Formation energy, by material and method

Zr5Sn3 (P63/mcm): lab: -569.6 kJ/mol, or -0.7379 eV/atom (formation enthalpy, direct synthesis calorimetry); -570 kJ/mol, or -0.738 eV per atom (formation enthalpy) | calculated: HSE -0.678 eV/atom; GGA-PBEsol -0.635 eV/atom; PBE0 -0.682 eV/atom; optB86b-vdW -0.6 eV/atom; GGA-PBE -0.566 eV/atom; LDA -0.637 eV/atom; MACE-MPA-0 (machine-learned potential) -0.57 eV/atom; LAK -0.546 eV/atom
C15 NbCr2 (Fd-3m): lab: -20.9 kJ/mol, or -0.0722 eV/atom (formation enthalpy, cubic, 298 K); -5 kcal/mol, or -0.0723 eV/atom (formation enthalpy, 298 K); -8.701 kJ/mol, or -0.03006 eV/atom (formation enthalpy, drop solution calorimetry); -5 kcal/mol, or -0.072 eV/atom (formation enthalpy, 298 K) | calculated: r²SCAN 0.151 eV/atom; HSE06+D3 0.615 eV/atom; HSEsol 0.58 eV/atom; GGA-PBE -0.035 eV/atom; LDA -0.017 eV/atom; HSE 0.696 eV/atom; GGA-PBEsol -0.034 eV/atom; revPBE -0.028 eV/atom
Y5Pb3 (P63/mcm): lab: -535.2 kJ/mol, or -0.6934 eV/atom (formation enthalpy, direct isoperibol calorimetry) | calculated: GGA-PBEsol -0.676 eV/atom; BLYP -0.569 eV/atom; GGA-PBE -0.596 eV/atom; RPBE -0.568 eV/atom; LDA -0.684 eV/atom; vdW-DF2 -0.478 eV/atom; PBE0 -0.752 eV/atom; revTPSS -0.661 eV/atom
CrCl2 (Pnnm): lab: -395 kJ/mol, or -1.36 eV/atom (formation enthalpy, orthorhombic); -395.4 kJ/mol, or -1.366 eV/atom (formation enthalpy, orthorhombic, 298 K) | calculated: PBE0 -1.479 eV/atom; GGA-PBE -0.985 eV/atom; LDA -0.971 eV/atom; r²SCAN -1.404 eV/atom; GGA-PBEsol -0.93 eV/atom; BEEF-vdW -1.18 eV/atom; HSE -1.475 eV/atom; MACE-MPA-0 (a learned potential that was trained on PBE), at its own relaxed structure and not DFT's -0.926 eV/atom
bct Sn (I4/mmm): lab: -0.5 kcal/mol, or -0.0217 eV/atom (formation enthalpy, II) | calculated: r²SCAN+rVV10 0.176 eV/atom; r²SCAN 0.234 eV/atom
alpha-Mg3As2: lab: -421 kJ/mol, or -0.873 eV/atom (formation enthalpy, cubic) | calculated: r²SCAN+rVV10 -0.78 eV/atom; r²SCANh -0.818 eV/atom; r²SCAN -0.798 eV/atom
V5Si3 (I4/mcm): lab: -400 kJ/mol, or -0.52 eV/atom (formation enthalpy, 298 K) | calculated: RPBE -0.569 eV/atom; r²SCAN -0.621 eV/atom; revPBE -0.574 eV/atom; RPA, on the r²SCAN structure -0.56 eV/atom; HSE -0.667 eV/atom; GGA-PBEsol -0.642 eV/atom; LDA -0.632 eV/atom; r²SCAN+D3 -0.658 eV/atom
CsICl2 (R-3m): lab: -511 kJ/mol, or -1.324 eV/atom (formation enthalpy, powder, reaction calorimetry with aqueous silver nitrate) | calculated: LDA -1.445 eV/atom; SCAN -1.418 eV/atom; rev-vdW-DF2 -1.283 eV/atom; optB86b-vdW -1.322 eV/atom; HSE06+D3 -1.335 eV/atom; r²SCAN -1.369 eV/atom; GGA-PBE -1.157 eV/atom; GGA-PBEsol -1.271 eV/atom
Nd(OH)3 (P63/m): lab: -1403 kJ/mol, or -2.078 eV/atom (formation enthalpy, powder, 298.15 K, solution calorimetry); -1413 kJ/mol, or -2.092 eV/atom (formation enthalpy, hexagonal, 298 K); -1403.6 kJ/mol, or -2.0782 eV/atom (formation enthalpy) | calculated: r²SCAN -2.075 eV/atom; r²SCAN+rVV10 -2.114 eV/atom
YGa (Cmcm): lab: -140 kJ/mol, or -0.74 eV/atom (formation enthalpy, powder, high-temperature direct synthesis calorimetry) | calculated: GGA-PBE -0.673 eV/atom; B3LYP -0.746 eV/atom; BEEF-vdW -0.652 eV/atom; r²SCAN+rVV10 -0.773 eV/atom; HSE -0.772 eV/atom; PBE0 -0.752 eV/atom; revTPSS -0.739 eV/atom; LDA -0.712 eV/atom
Pb3(PO4)2 (C2/c): lab: -620.3 kcal/mol, or -2.069 eV/atom (formation enthalpy, single crystal, 298 K); -2594 kJ/mol, or -2.068 eV/atom (formation enthalpy, 298.15 K) | calculated: r²SCAN -2.068 eV/atom; HSE -1.945 eV/atom; r²SCANh -2.074 eV/atom
Hf5Si3 (P63/mcm): lab: -559 kJ/mol, or -0.724 eV/atom (formation enthalpy, 298 K); -133.5 kcal/mol, or -0.7236 eV/atom (formation enthalpy, 298 K) | calculated: LDA -0.807 eV/atom; MACE-MPA-0 (machine-learned potential) -0.744 eV/atom; GGA-PBEsol -0.806 eV/atom; r²SCAN -0.785 eV/atom; r²SCAN+rVV10 -0.81 eV/atom; GGA-PBE -0.742 eV/atom; PET-OMAD-S (machine-learned potential) -0.803 eV/atom